Relaxed structures from a DFT study of interstitial Pt in HfZrO4 (Cmmm)

They can include metastable forms and reference structures, such as a clean host or a free molecule. Learned potentials proposed many of the starting structures, and made any amorphous part.

A periodic cell (Hf12O48PtZr12, charge +3, atomic moments summing to 0.9 μB), relaxed in r2SCAN with forces of up to 0.15 eV/Å left:
73
Lattice="6.855 -6.8707 0 -6.855 -6.8707 0 0 0 -9.7154" pbc="T T T"
O 1.342 -10.293 -9.694
O 2.116 -6.903 -9.701
O -4.723 -6.862 -9.615
O 1.354 -3.244 -9.477
O 0.018 -12.421 -8.087
Zr -0.013 -10.302 -8.088
O -3.162 -8.973 -8.088
O 3.483 -8.978 -8.097
Pt -5.131 -8.592 -8.094
O -0.035 -8.208 -8.092
Zr 3.461 -6.884 -8.102
Zr -3.053 -6.679 -8.132
O -0.127 -5.621 -8.103
O 3.429 -4.765 -8.102
O -3.283 -4.694 -8.086
Zr -0.355 -3.636 -8.056
O -0.246 -1.342 -8.1
O -4.762 -7.07 -6.711
O 1.315 -3.453 -6.574
O 1.332 -10.282 -6.489
O 2.105 -6.891 -6.495
Hf -0.083 -13.648 -6.43
O -1.335 -10.373 -6.448
Hf 3.369 -10.25 -6.434
Hf 0.066 -6.927 -6.433
O -2.03 -6.841 -6.398
O 4.765 -6.823 -6.448
Hf 3.485 -3.559 -6.425
O -1.396 -3.457 -6.357
O -3.447 -9.012 -4.895
O 0.069 -5.534 -4.872
O -3.504 -4.797 -4.894
O 0.03 -1.312 -4.895
O 0.062 -12.417 -4.844
Zr 0.014 -10.285 -4.83
O 3.427 -8.997 -4.821
O 0.018 -8.188 -4.824
Zr -3.426 -6.911 -4.848
Zr 3.405 -6.901 -4.828
O 3.408 -4.778 -4.823
Zr 0.05 -3.421 -4.83
O -4.769 -6.921 -3.254
O -2.1 -6.865 -3.263
Hf -3.411 -10.282 -3.232
O -1.34 -10.304 -3.231
O 1.367 -10.315 -3.243
O 2.081 -6.87 -3.231
O 4.787 -6.881 -3.242
Hf 0.008 -6.81 -3.232
Hf -3.415 -3.504 -3.241
O -1.307 -3.449 -3.21
O 1.362 -3.394 -3.219
Hf 0.005 -0.032 -3.242
O 0.04 -12.408 -1.651
O 3.429 -8.998 -1.65
O 0.021 -8.189 -1.653
Zr 0.043 -10.285 -1.645
O -3.438 -9.003 -1.578
Zr -3.457 -6.894 -1.642
Zr 3.433 -6.9 -1.643
O 0.097 -5.518 -1.579
O -3.477 -4.781 -1.601
O 3.386 -4.768 -1.629
Zr 0.019 -3.403 -1.625
O 0.04 -1.302 -1.579
O -2.012 -6.858 -0.116
O -1.378 -3.473 -0.076
Hf -0.038 -13.627 -0.048
O -1.317 -10.362 -0.026
Hf 3.381 -10.258 -0.04
Hf 0.078 -6.935 -0.039
O 4.783 -6.812 -0.025
Hf 3.53 -3.538 -0.043

A periodic cell (Hf12O48PtZr12, charge +1, atomic moments summing to 0.9 μB), relaxed in r2SCAN with forces of up to 0.11 eV/Å left:
73
Lattice="6.855 -6.8707 0 -6.855 -6.8707 0 0 0 -9.7154" pbc="T T T"
O 1.378 -10.317 -9.704
O 4.682 -6.774 -9.705
O -4.809 -6.597 -9.707
Hf 3.611 -3.65 -9.672
Hf -3.413 -3.487 -9.704
O -1.333 -3.444 -9.704
O -0.068 -1.306 -8.158
O -0.054 -12.393 -8.078
Zr 0.046 -10.268 -8.063
O 3.437 -9.018 -8.1
O -0.023 -8.185 -8.106
Zr -3.358 -6.921 -8.069
Zr 3.352 -6.939 -8.078
O -0.05 -5.562 -8.078
O -3.363 -4.785 -8.077
Zr -0.052 -3.486 -8.059
O -3.127 -9.05 -8.032
O 3.443 -4.815 -8.031
Hf -3.38 -10.318 -6.451
O 1.376 -10.302 -6.473
O -4.792 -6.929 -6.527
Hf -0.03 -6.885 -6.458
O 2.043 -6.892 -6.476
O 4.746 -6.911 -6.49
Hf 6.823 -6.864 -6.491
Hf -3.406 -3.472 -6.466
O 1.375 -3.405 -6.519
O -1.299 -10.346 -6.441
O -2.105 -6.856 -6.43
O -1.32 -3.448 -6.447
O 0.007 -12.425 -4.889
O 3.441 -8.998 -4.863
O -0.016 -8.197 -4.854
Zr -3.512 -6.894 -4.859
Zr 3.41 -6.885 -4.87
O 0.029 -5.54 -4.864
O -3.459 -4.783 -4.853
Zr 0.082 -3.43 -4.857
O 0.001 -1.324 -4.879
Zr 0.014 -10.31 -4.847
O -3.431 -8.999 -4.838
O 3.418 -4.77 -4.828
O -2.11 -6.875 -3.27
Hf -0.024 -6.852 -3.25
Hf 6.804 -6.876 -3.266
O 4.724 -6.848 -3.275
O -1.325 -3.467 -3.287
Hf -3.4 -3.438 -3.259
Hf -3.399 -10.331 -3.225
O -1.322 -10.284 -3.228
O 1.382 -10.303 -3.24
O -4.806 -6.919 -3.197
O 2.049 -6.892 -3.243
O 1.362 -3.395 -3.19
O -0.018 -12.378 -1.686
Zr 3.379 -6.926 -1.654
Zr -3.378 -6.838 -1.659
O -0.303 -1.273 -1.685
Zr 0.073 -10.255 -1.64
O -3.362 -9.017 -1.559
O 3.447 -9.009 -1.611
O -0.012 -8.176 -1.617
O -0.068 -5.538 -1.64
O -3.38 -4.762 -1.639
O 3.479 -4.802 -1.639
Zr -0.072 -3.402 -1.648
Hf -0.186 -13.544 -0.045
O -1.257 -10.42 -0.012
O -2.097 -6.88 -0.013
O 2.046 -6.877 -0.013
Hf -0.017 -6.837 -0.013
O 1.379 -3.727 -0.011
Pt 1.712 -1.727 -0.001

A periodic cell (Hf12O48PtZr12, charge +1, atomic moments summing to 0.9 μB), relaxed in r2SCAN with forces of up to 0.10 eV/Å left:
73
Lattice="6.855 -6.8707 0 -6.855 -6.8707 0 0 0 -9.7154" pbc="T T T"
Hf -3.403 -10.325 -9.704
O -1.318 -10.301 -9.683
O -4.81 -6.874 -9.714
Hf 6.827 -6.868 -9.696
O 4.753 -6.839 -9.667
O -1.297 -3.458 -9.679
Hf -3.377 -3.43 -9.689
O 1.378 -3.414 -9.711
O 0.031 -12.393 -8.101
Zr 0.084 -10.283 -8.095
O -3.412 -8.98 -8.1
O 3.427 -8.982 -8.075
O 0.003 -8.177 -8.116
Zr -3.443 -6.867 -8.107
Zr 3.346 -6.876 -8.097
O 0.009 -5.536 -8.126
O -3.434 -4.752 -8.065
O 3.399 -4.766 -8.09
Zr 0.017 -3.421 -8.084
O -0.013 -1.308 -8.091
Hf -0.022 -13.704 -6.488
Hf -3.397 -10.292 -6.496
O -1.322 -10.32 -6.524
O -4.803 -6.875 -6.481
Hf -0.048 -6.858 -6.503
O 4.748 -6.858 -6.507
O -2.128 -6.831 -6.512
Hf -3.396 -3.442 -6.463
O -1.319 -3.396 -6.465
O 1.384 -3.414 -6.478
O 1.365 -10.247 -6.427
O 2.052 -6.901 -6.435
O -0.064 -12.391 -4.877
Zr -0.068 -10.256 -4.884
O -0.301 -8.127 -4.923
Zr -3.473 -6.909 -4.891
Zr 3.479 -6.821 -4.895
O -0.015 -5.491 -4.923
O -3.374 -4.784 -4.876
O 3.478 -4.745 -4.876
Zr 0.076 -3.367 -4.877
O -0.01 -1.288 -4.854
O -3.405 -8.992 -4.847
O 3.495 -9 -4.796
O 4.761 -6.862 -3.25
Hf -0.184 -6.656 -3.282
Hf -0.015 -13.69 -3.249
O 1.382 -10.579 -3.247
O -1.33 -10.297 -3.225
Pt 1.716 -8.579 -3.238
O -4.806 -6.86 -3.249
O -2.17 -6.757 -3.226
O 2.049 -6.579 -3.228
Hf -3.241 -3.632 -3.193
O -1.254 -3.532 -3.249
Hf 3.445 -3.47 -3.225
O 1.381 -3.429 -3.226
O -0.065 -8.16 -1.679
O -0.047 -12.415 -1.599
Zr -0.049 -10.339 -1.579
O -3.415 -9.001 -1.622
O 3.731 -9.032 -1.553
Zr -3.5 -6.922 -1.599
Zr 3.499 -6.903 -1.591
O -0.052 -5.505 -1.599
O -3.41 -4.799 -1.553
O 3.495 -4.768 -1.598
Zr 0.048 -3.381 -1.584
O -0.02 -1.298 -1.628
O 1.378 -10.258 -0.041
O -2.106 -6.894 -0.011
O 2.065 -6.911 -0.049
Hf -0.029 -6.846 -0.013

A periodic cell (Hf12O48PtZr12, charge -3, atomic moments summing to 0.8 μB), relaxed in r2SCAN:
73
Lattice="6.855 -6.8707 0 -6.855 -6.8707 0 0 0 -9.7154" pbc="T T T"
Hf -3.388 -10.277 -9.707
O 2.026 -6.896 -9.682
Hf -0.05 -6.85 -9.708
O -1.3 -3.475 -9.658
O -1.325 -10.28 -9.597
O 4.755 -6.914 -9.646
O -2.15 -6.762 -9.605
O 0.052 -12.412 -8.086
Zr 0.093 -10.283 -8.065
O -3.437 -8.962 -8.095
O 3.417 -9.016 -8.116
O 0.004 -8.175 -8.094
Zr -3.565 -6.86 -8.091
Zr 3.393 -6.884 -8.082
O 0.001 -5.513 -8.09
O -3.487 -4.779 -8.094
O 3.393 -4.763 -8.086
Zr 0.093 -3.427 -8.095
O 0.027 -1.326 -8.091
Hf -3.339 -10.29 -6.475
O -1.281 -10.273 -6.506
O -2.149 -6.855 -6.533
O 4.744 -6.937 -6.49
Hf 6.781 -6.854 -6.456
Hf -0.056 -6.839 -6.488
Hf -3.373 -3.45 -6.498
O -1.282 -3.463 -6.529
O 1.397 -10.236 -6.405
O -4.821 -6.912 -6.417
O 2.031 -6.949 -6.421
O 1.394 -3.413 -6.445
O -0.296 -8.126 -4.964
O 3.627 -4.815 -5.05
O -0.067 -12.391 -4.926
O 3.704 -9.072 -4.944
O 0.008 -5.5 -4.897
O -3.373 -4.83 -4.923
Zr 0.015 -3.368 -4.874
Zr 0.03 -10.183 -4.779
O -3.434 -9.075 -4.803
Zr -3.41 -6.995 -4.849
Zr 3.352 -6.959 -4.76
O -0.012 -1.286 -4.82
O 1.349 -10.859 -3.28
O -1.391 -10.406 -3.251
O -2.062 -6.796 -3.274
O 2.264 -5.846 -3.288
Hf 3.326 -3.843 -3.264
Hf -3.358 -3.591 -3.298
O -1.306 -3.527 -3.256
Hf 0.024 -13.582 -3.24
O -4.743 -6.89 -3.216
Hf 0.044 -6.751 -3.24
O 4.819 -6.815 -3.241
O 1.33 -3.353 -3.23
Pt 1.695 -8.638 -2.791
O -3.417 -9.061 -1.657
Zr 3.345 -6.894 -1.672
Zr -0.109 -10.263 -1.611
Zr -3.317 -6.997 -1.616
O 0.01 -5.503 -1.592
O -3.36 -4.823 -1.615
Zr -0.035 -3.367 -1.609
O -0.029 -1.291 -1.645
O -0.08 -12.41 -1.544
O 3.726 -9.057 -1.539
O -0.521 -8.112 -1.471
O 3.597 -4.783 -1.453
O -4.799 -6.919 -0.066
O 1.362 -10.296 -0.035
Hf 6.8 -6.876 -0.002
Hf -3.406 -3.488 -0.029
O 1.372 -3.414 -0.041

A periodic cell (Hf12O48PtZr12, charge -3, atomic moments summing to 0.8 μB), relaxed in r2SCAN:
73
Lattice="6.855 -6.8707 0 -6.855 -6.8707 0 0 0 -9.7154" pbc="T T T"
Hf -3.376 -10.326 -9.709
Hf -0.039 -6.901 -9.708
O 4.727 -6.828 -9.658
O 1.401 -3.413 -9.683
O -1.277 -10.41 -9.605
O -2.103 -6.895 -9.596
O -1.326 -3.392 -9.648
O 0.062 -12.398 -8.094
Zr 0.138 -10.316 -8.091
O -3.432 -9.002 -8.093
O 3.4 -8.98 -8.09
O 0.011 -8.215 -8.094
Zr -3.522 -6.894 -8.065
Zr 3.334 -6.879 -8.095
O 0.034 -5.542 -8.088
O -3.481 -4.765 -8.085
O 3.426 -4.794 -8.09
Zr 0.036 -3.421 -8.083
O 0.01 -1.29 -8.116
Hf -3.372 -10.34 -6.488
O -1.279 -10.325 -6.532
O -2.147 -6.905 -6.506
Hf -0.089 -6.885 -6.476
Hf 6.799 -6.856 -6.497
O 4.709 -6.844 -6.529
Hf -3.354 -3.453 -6.455
O -1.316 -3.374 -6.492
O 1.394 -10.262 -6.416
O -4.826 -6.941 -6.403
O 2.033 -6.891 -6.445
O 1.395 -3.356 -6.421
O -3.136 -9.052 -4.963
O -0.198 -5.49 -5.05
O -0.053 -12.348 -4.923
Zr 3.412 -6.939 -4.874
O -3.358 -4.786 -4.925
O 3.42 -4.807 -4.897
O -0.282 -1.234 -4.944
Zr -0.017 -10.182 -4.849
O 3.438 -9.021 -4.82
O 0.005 -8.102 -4.804
Zr -3.457 -6.994 -4.78
Zr 0.072 -3.345 -4.761
Hf -0.071 -13.586 -3.298
O -1.366 -10.38 -3.274
O -2.036 -6.77 -3.251
O 4.733 -6.779 -3.256
Hf 0.101 -6.463 -3.264
O -4.776 -6.322 -3.281
O 1.163 -4.46 -3.288
O 1.316 -10.288 -3.216
O 2.097 -6.953 -3.229
Hf -3.45 -3.593 -3.239
Hf 3.383 -3.556 -3.24
O -1.39 -3.488 -3.238
Pt -5.124 -8.538 -2.791
O -0.01 -8.116 -1.657
Zr 0.085 -3.412 -1.672
O -0.068 -12.353 -1.615
Zr -0.111 -10.18 -1.616
O 3.457 -9.015 -1.644
Zr -3.316 -6.914 -1.611
Zr 3.461 -6.939 -1.609
O 3.417 -4.803 -1.592
O -2.906 -9.065 -1.474
O -0.169 -5.524 -1.453
O -3.348 -4.767 -1.544
O -0.295 -1.248 -1.536
O 1.373 -10.26 -0.066
Hf -0.023 -13.687 -0.028
O -4.789 -6.883 -0.036
O 2.055 -6.893 -0.042
Hf -3.372 -3.431 -0.001
